Computed values

1. MnFeIn2O6 (P1): r²SCAN+U density 6.37 g/cm³, energy above competing phases 51 meV/atom
2. RbNaIn2Te4 (I422): r²SCAN+rVV10 volume 34 Å³/atom
3. BeCoO2 (P41212): r²SCAN+U volume 9 Å³/atom
4. Rb2LiCoF6 (Fm-3m): HSE06 theoretical band gap 4.1 eV
5. HfMoO4(SeO3) (P3): HSE06 theoretical least direct gap 5.41 eV
6. FeVO3(OH) (Cc): HSE06 theoretical least direct gap 2.78 eV, density 4.51 g/cm³
7. Fe2OCl4 (C2/m): r²SCAN+U+rVV10 density 3.13 g/cm³, energy above competing phases 67 meV/atom
8. Li2EuPb (Fm-3m): r²SCAN volume 23 Å³/atom
9. Mg4Mn3Ni6Sb7 (R3): r²SCAN density 6.54 g/cm³, energy above competing phases 17 meV/atom, cohesive energy 3.51 eV/atom, states at Fermi level 0.42 per eV per atom
10. BaFe2O4 (Ama2), transition: Néel: r²SCAN+U+rVV10 fit to orders, Monte Carlo Néel temperature by the fit to orders 809 K; vs experiment: BaFe2O4 (orthorhombic, Cmc21): Néel temperature = 880 K
11. BiCdO2I (I4mm): r²SCAN+rVV10 density 7.83 g/cm³, energy above competing phases 28 meV/atom, cohesive energy 3.37 eV/atom
12. CsAuTe (R-3c): r²SCAN+rVV10 volume 39 Å³/atom; vs experiment: CsAuTe (Pmma): volume = 39.55 Å³/atom (diffraction)
13. La2Mo5O2N7 (P4/mmm): r²SCAN formation energy -1.2 eV/atom
14. Rb2ZrSe3 (Cmcm): PBE density 3.85 g/cm³, energy above competing phases -160 meV/atom, cohesive energy 3.97 eV/atom
15. Cs2NiVCl6 (Fm-3m): r²SCAN+rVV10 largest atomic moment 2.55 μB, magnetisation 0.24 T, lead of parallel spins over the best other order 14 meV per magnetic atom
16. Li10Be2O7 (P-1): PBE theoretical least direct gap 5.16 eV
17. Li4Mn3O8 (R-3m): PBEsol+DMFT at 600 K, paramagnetic largest instantaneous local moment along one axis by DMFT 3.16 μB, paramagnet's largest lasting local moment along one axis by DMFT 3.0 μB, gap of the paramagnet by DMFT 2.1 eV
18. FeGeP2 (I-42d), transition: Néel: PBE force theorem, Monte Carlo Néel temperature by the force theorem 678 K
19. Cu2IO6 (C2/m): r²SCAN+rVV10 (remark: the magnetic order is undecided) net magnetic moment 0.3 μB/atom
20. RbFeBeAs2 (Cccm): r²SCAN+rVV10 net magnetic moment 0.0 μB/atom
21. CdFeO2 (C2/m): HSE06 band gap by HSE06 0.37 eV
22. CaMn4O5 (I-4): r²SCAN+U net magnetic moment 0.0 μB/atom
23. BaC2O5 (P2/c): r²SCAN net magnetic moment 0.0 μB/atom
24. Ti2Co4HgSn (R-3m): r²SCAN formation energy -0.2 eV/atom